Calculated properties

Crystal & Space group & Case & Functional & Remark & Calculated electronic band gap [eV] & observed \\
\hline
Cs$_2$NiRhS$_4$ & P2/c, monoclinic & -2% uniaxial strain along [010] & r²SCAN & - & 0.0 & - \\
Mo3PtB4 & Pmmm & +1.5% uniaxial strain along [100], other dimensions held & optB88-vdW & - & 0.0 & - \\
Zn$_2$In$_2$S$_5$ & R3m, rhombohedral & -2.25% biaxial strain in the (11-20) plane, other dimensions held & HSE06+D3 & - & 1.3 & unstrained Zn2In2S5 (IIIa, R3m): band gap = 2.62 eV (300 K, direct, E perpendicular to c, reflection) \\
Sc$_8$MnCu$_2$ & C2/m, monoclinic & - & BEEF-vdW & - & 0.0 & - \\
Cd$_2$HgZnSe$_4$ & Ima2, orthorhombic & - & PBEsol & doubtful: the gap is so narrow that the bands may be crossed or inverted & 0.1 & - \\
Bi$_2$LaGaO$_6$ & R3, rhombohedral & on the lattice of Bi2LaAlO6 & DD-RSH-CAM & - & 4.6 & - \\
Mg$_{3}$N$_{4}$PbSr & #1 & Cm ordering, 46% unlike pairs & HSE06 & doubtful: a label or description may not fit the structure that was computed & 1.5 & - \\
WAgCoCu & F$\bar{4}$3m, cubic & - & PBEsol+DMFT & - & 0.0 & - \\
Fe$_5$Co$_6$In & Immm, orthorhombic & +1.6% biaxial strain in the (001) plane, other dimensions held & BEEF-vdW & - & 0.0 & - \\
InGaN$_2$ & R$\bar{3}$m, rhombohedral & - & r2SCAN-L & - & 0.8 & In0.5Ga0.5N (alloy, wurtzite, P63mc): band gap = 1.75 eV (film, 295 K, optical absorption) \\
Ru$_4$IrRhSi$_2$ & P$\bar{4}$m2, tetragonal & - & vdW-DF-cx & - & 0.0 & - \\
BiGe$_6$As & R3m, rhombohedral & - & r2SCAN+rVV10 & - & 0.0 & - \\
Zr$_3$Nb$_3$Ir$_2$ & Pmm2, orthorhombic & on the lattice of Ti3Nb3Ir2 & r2SCAN-L & - & 0.0 & - \\
InAl3As2P2 & P3m1 & - & PBEsol & - & 1.4 & - \\
IrAlO4 & I41md & - & LAK & - & 0.0 & - \\
C12H12S4 & P21/c & at 2 GPa & rev-vdW-DF2 & - & 1.2 & - \\